MnCu5 (space group P2/m, No. 10); GGA-PBEsol; magnetic moment per atom: 0.61 μB/atom
Fe2Co4InAl (space group R-3m); GGA-PBEsol; magnetic moment per atom: 1.25 μB/atom
Li8MnO6 (space group R-3), at 2.5 GPa; DFT-LDA; magnetic moment per atom: 0.20 μB/atom
TaVO4 (space group Cmmm, No. 65), constrained to the TaNbO4 lattice; PW91; magnetic moment per atom: 0.32 μB/atom
CrNiAs (space group P-62m, No. 189), biaxially strained by -1.2% in the (0001) plane; LAK; magnetic moment per atom: 1.05 μB/atom; vs expt.: unstrained CrNiAs (P-62m): saturation moment per atom = 0.3713 μB (powder, 4.2 K, SQUID magnetometry)
Sb2V2P3Cl3 (space group Pmm2, No. 25), under 0.5 GPa pressure; GGA-PBEsol; magnetic moment per atom: 0.39 μB/atom
Ti2ScAlO6 (space group P4/mmm, No. 123); GGA-PBEsol; magnetic moment per atom: 0.20 μB/atom
La2NiSnO6 (space group P2_1/c, No. 14), antiferromagnetic order between adjacent (001) planes; PBE0; magnetic moment per atom: 0.00 μB/atom
manganese dioxide (space group P4_2/mnm, No. 136), constrained to the ReO2 lattice; GGA-PBEsol; magnetic moment per atom: 0.99 μB/atom
Co3Ni3Cd2N2 (space group Pmmm, No. 47); GGA-PBEsol; magnetic moment per atom: 0.31 μB/atom
Co9Cu5 (space group P3m1, No. 156); r²SCAN; magnetic moment per atom: 1.14 μB/atom
CoAg (space group Pm-3m, No. 221); GGA-PBE; magnetic moment per atom: 0.85 μB/atom
TiS (space group F-43m); GGA-PBE; magnetic moment per atom: 0.38 μB/atom
manganese orthotellurate (space group R-3, No. 148); PBE+U; magnetic moment per atom: 0.00 μB/atom
FePd6In (space group P4/mmm, No. 123); DFT-LDA; magnetic moment per atom: 0.52 μB/atom
CdMnCl4, two-dimensional crystal, biaxial strain ε_∥ = +3.6%; HSE; magnetic moment per atom: 0.83 μB/atom
La2AlNiO6 (space group P4/mmm, No. 123), (001) biaxial strain, ε_∥ = +1%, ε_⊥ = 0; r²SCAN; magnetic moment per atom: 0.06 μB/atom
SbCoNi2O6 (space group R3); PBE+U; magnetic moment per atom: 0.00 μB/atom
Ru2Co (space group Fmmm, No. 69); r²SCAN; magnetic moment per atom: 1.25 μB/atom
barium iron niobate (space group P4/mmm, No. 123), P4/mmm configuration, 33% heteroatomic pairs; WC (remark: not the ground state); magnetic moment per atom: 0.43 μB/atom
Heusler FeCo2In; GGA-PBEsol; magnetic moment per atom: 1.27 μB/atom
cubic copper chromite; HSE; magnetic moment per atom: 0.71 μB/atom; vs expt.: CuCr2O4 (spinel): saturation moment per atom = 0.103 μB (4 K)
Sr2ZrMnO6 (space group P4/mmm, No. 123); SCAN (remark: not the ground state); magnetic moment per atom: 0.30 μB/atom
NiCr2Se4 (space group Fd-3m, No. 227), +1.5% [001] uniaxial strain; GGA-PBE (remark: doubtful); magnetic moment per atom: 0.63 μB/atom
cobalt chloride, two-dimensional crystal, uniaxial strain of +1% in the sheet plane, transverse to the shortest primitive vector; PBE+U; magnetic moment per atom: 1.00 μB/atom
Cd2MnZnO4 (space group Cm); GGA-PBE; magnetic moment per atom: 0.61 μB/atom
CoCuTe3 (space group C2/m), -2% biaxial strain in the (001) plane; rev-vdW-DF2; magnetic moment per atom: 0.09 μB/atom
Mo4AlS8 (space group F-43m); GGA-PBEsol (remark: doubtful: the smearing may have much effect on the result); magnetic moment per atom: 0.04 μB/atom
orthorhombic perovskite lanthanum chromite; r²SCAN (remark: not the ground state); magnetic moment per atom: 0.60 μB/atom
KNaNiF4 (space group I4mm, No. 107), -2% [110] uniaxial strain; PW91; magnetic moment per atom: 0.29 μB/atom
FeNiB (space group Fmmm), -3% biaxial strain in the (010) plane; WC; magnetic moment per atom: 0.56 μB/atom
4H-BaMnO3 (space group P63/mmc), +3% biaxial strain in the (11-20) plane; PBE+U (remark: not the ground state); magnetic moment per atom: 0.60 μB/atom